DFT results

Y4Pb3Si5 [C2] | DFT-HSE06 | calculated band gap 0.00 eV
tetragonal SiS2 [I-42d], [110]–[001] shear strain: +2.4% | DFT-HSE06 | calculated band gap 4.28 eV
La3YAu4Si4 [C2/m] | BEEF-vdW | formation energy -0.78 eV per atom
Cu2Bi2ZrO4Se2 [I4/mmm] | HLE17 | calculated band gap 1.15 eV
C2H6Hg [P21/c], at 0.5 GPa | rVV10 (remark: doubtful) | hole mass (harmonic mean over directions) 2.068 m_e
Sr3MoO6 [P21/c], -2% biaxial strain in the (100) plane | DFT-PBEsol | volume 14.3 Å³ per atom
Zr4SnC2Se [P-6m2], biaxially strained by -2.25% in the (0001) plane | DFT-r2SCAN | lattice constant a 3.352 Å | lattice constant c 13.82 Å | density 7.239 g/cm³ | mean distance to the nearest neighbour 2.462 Å | shortest distance from Zr to its first shell of neighbours 2.301 Å | longest distance from Zr to its first shell of neighbours 2.310 Å
ZnGeH6 [R-3] | RPA@r²SCAN (remark: doubtful: it includes the strain energy of another functional's geometry) | formation energy 0.43 eV per atom
Ni2CuSn [Fm-3m], +3% uniaxial strain along [110] | DFT-r2SCAN | volume 13.0 Å³ per atom [measured: unstrained Ni2CuSn (Fm-3m): volume 13.05 Å³/atom (diffraction)]
Sr2MoAgO6 [C2/m] | r²SCAN-L | density of states within about 0.2 eV of the Fermi level 0.391 states/eV per atom
KPbBr3 [Pnma] | SCAN | volume 33.0 Å³ per atom
ZrMo5 [Cmmm] | DFT-HSE06 | formation energy 0.00 eV per atom
Hf2VTe6 [C2/m] | rVV10 | lowest optical phonon at the zone centre (negative if imaginary) 41.61 cm⁻¹
Ag4Ba2SrCaBi4 [C2/m] | SevenNet-0 (machine-learned potential) | lowest optical phonon at the zone centre (negative if imaginary) 28.97 cm⁻¹
LiGa3 [Pm-3m] | DFT-r2SCAN | volume 16.0 Å³ per atom
CaGeTe2 [P4/mmm] | DFT-PBEsol (remark: without LO-TO splitting) | highest zone-center phonon frequency 201 cm⁻¹
InGa3Al2N6 [R3], biaxially strained by -1% in the (11-20) plane | DFT-r2SCAN | hole mass (harmonic mean over directions) 0.600 m_e | energy relative to the unstrained cell 2.928 meV/atom | mean in-plane stress, positive in tension -3.841 GPa
PtS [P42/mmc], -0.75% biaxial strain in the (001) plane | DFT-r2SCAN | lattice constant a 3.470 Å | lattice constant c 6.148 Å | density 10.19 g/cm³ | mean distance to the nearest neighbour 2.318 Å | shortest distance from S to its first shell of neighbours 2.318 Å | longest distance from S to its first shell of neighbours 2.318 Å [measured: unstrained PtS (P42/mmc): density 10.04 g/cm³ (300 K); unstrained PtS (cooperite, P42/mmc): a = 3.47, c = 6.12 Å]
ScAgLi2 [Fm-3m] | DFT-PBEsol | lowest optical phonon at the zone centre (negative if imaginary) 115.0 cm⁻¹
ZrNbMo2Cr4C4 [I4mm], at 2.5 GPa | DFT-PBEsol | volume 11.2 Å³ per atom
Ga7P2As4Sb [R3m] | HISS | calculated smallest direct gap 0.856 eV
θ-Al2O3 [C2/m] | WC (remark: doubtful: the differences between the cells may be largely numerical noise or rounding) | mean electron effective mass 0.38 electron masses
CaCuOS [P4/nmm] | DFT-PBEsol | formation energy -1.13 eV per atom
LiMgPtBi [F-43m] | rMS-RPBEl | density of states within about 0.2 eV of the Fermi level 0.204 states/eV per atom | mean Fermi velocity 6.556 10⁵ m/s